Computed values

| formula | symmetry | case | method | remark | result | experiment |
|---|---|---|---|---|---|---|
| AgAlS2 | C2, No. 5 | - | PET-OMAD-S (machine-learned potential) | - | volume 21.2 Å³ per atom | AgAlS2 (P3m1): volume 18.14 Å³/atom (diffraction) |
| Li2PtO2 | Immm | - | PET-OMat-S (machine-learned potential) | - | mean lattice thermal conductivity at 300 K 11.59 W/(m K); mean lattice thermal conductivity at 300 K with a single isotope of each element 11.67 W/(m K) | - |
| Ca2AgZn3 | R-3m, No. 166 | - | GGA-PBEsol | - | resistivity at 300 K 13.8 μΩ cm | - |
| Hf2ZrTe4SSe | Cm, No. 8 | - | rVV10 | - | density of states within about 0.4 eV of the Fermi level 0.258 states/eV per atom; energy of mixing from Hf2ZrS5Se and Hf2ZrTe5Se in the Cm structure 8.894 meV/atom | - |
| Y2Ni2Ga | Immm, No. 71 | +1.5% (001) biaxial strain | optB86b-vdW | - | density of states within about 0.2 eV of the Fermi level 0.705 states/eV per atom; energy relative to the unstrained cell 3.838 meV/atom; mean in-plane stress, positive in tension 2.206 GPa | - |
| BaPb3O4 | I4mm, No. 107 | uniaxially strained by +1.5% along [100], zero transverse strain | HSE | - | calculated smallest direct gap 3.131 eV | - |
| ZnMoO4 | P2/c | -4.5% biaxial strain in the (100) plane, other dimensions held | HSE | without LO-TO splitting | top optical phonon 963 cm⁻¹ | unstrained ZnMoO4 (P2/c): highest zone-centre phonon 878 cm⁻¹ (powder, FT-Raman) |
| TaMoW2 | P2/m | - | GGA-PBEsol | - | energy of formation -0.09 eV per atom | - |
| L12 TiZn3 | Pm-3m, No. 221 | - | PET-OMAD-S (machine-learned potential) | - | volume 14.3 Å³ per atom | volume 15.20 Å³/atom (diffraction) |
| SrScPd2Al | I-4m2 | - | LAK | - | energy of formation -0.66 eV per atom | - |
| ordered In0.5Al0.5As0.5Sb0.5 | P222_1, No. 17 | - | GGA-PBEsol | - | volume 28.4 Å³ per atom | - |
| L12 TiNi3 | Pm-3m, No. 221 | - | r²SCAN | without LO-TO splitting | top optical phonon 279 cm⁻¹ | - |
| BaSrZnSi | R3m, No. 160 | - | PET-OMat-S (machine-learned potential) | - | energy of formation -0.30 eV per atom | - |
| K4Pd2SO5 | Cm, No. 8 | - | BLYP | - | mean electron mass 3.67 electron masses | - |
| NaF2H | P63/mmc | - | r²SCAN | - | density 2.217 g/cm³; mean distance to the nearest neighbour 1.423 Å; lattice constant a 3.423 Å; lattice constant c 9.153 Å; mean distance from the Na site to its 6 nearest neighbours 2.288 Å | NaF2H (R-3m): density 2.14 g/cm³ |
| TiVGe | I4/mmm, No. 139 | - | HSE12s | without LO-TO splitting | top optical phonon 334 cm⁻¹ | - |